First-principles data

crystal  space group  case  functional  remark  highest optical phonon frequency at Γ [cm^-1]  expt.
BiGaO₃  R3̄c, No. 167  -  SevenNet-l3i5 (machine-learned potential)  without LO-TO splitting  645  -
Au2AgCu  Fm-3m  -  PET-OMat-S (machine-learned potential)  without LO-TO splitting  156  -
TaSi₃Ge₄  P4̄3m, No. 215  -  DFT-LDA  without LO-TO splitting  363  -
zinc-blende gallium antimonide  -  -  PBEsol+D3(BJ)  without LO-TO splitting  233  highest zone-centre phonon 225.6 cm⁻¹ (zinc blende, Raman scattering)
HfAg  P4/nmm  -  MACE-MPA-0 (machine-learned potential)  without LO-TO splitting  151  -
Sn₃Ge₅Si₄  P3m1, No. 156  -  PET-MAD-S 1.6 (machine-learned potential)  without LO-TO splitting  436  -
Fe3Co2Ni7  Amm2  -  MEAM (force field)  without LO-TO splitting  306  -
HfSnS₂Se₂  P3m1, No. 156  at a pressure of 4 GPa  MACE-MPA-0+D3(BJ) (machine-learned potential)  without LO-TO splitting  339  -
FeSbAs  Pmn21  +0.5% biaxial strain in the (001) plane  PET-OMAD-S (machine-learned potential)  without LO-TO splitting  304  -
Ti₂SnO₆  C222, No. 21  -  MACE-MPA-0 (machine-learned potential)  without LO-TO splitting  869  -
t-hafnia  -  -1% equibiaxial strain in (001)  PET-OMAD-S (machine-learned potential)  without LO-TO splitting  676  unstrained HfO2 (monoclinic, P21/c): highest zone-centre phonon 774 cm⁻¹ (highest Raman-active mode, Raman spectroscopy)
KYHf₂O₆  Amm2, No. 38  -  MACE-MPA-0 (machine-learned potential)  without LO-TO splitting  776  -
ordered Ta₀.₂₅Nb₀.₇₅N  Pmm2, No. 25  -  PET-MAD-S 1.6 (machine-learned potential)  doubtful: it relaxed to a cell whose proportions differ from the given one's by over 8%; without LO-TO splitting  581  -
ordered InP₀.₅As₀.₅  P4̄m2, No. 115  ε_[001] = +1.5%, uniaxial  GGA-PBEsol  without LO-TO splitting  292  -
Ruddlesden-Popper strontium orthostannate  I4/mmm, No. 139  (100) biaxial strain, ε_∥ = +2.4%, ε_⊥ = 0  SevenNet-0 (machine-learned potential)  without LO-TO splitting  636  -
A15 trivanadium silicide  -  (111) biaxial strain, ε_∥ = +1%, ε_⊥ = 0  r²SCAN  without LO-TO splitting  341  -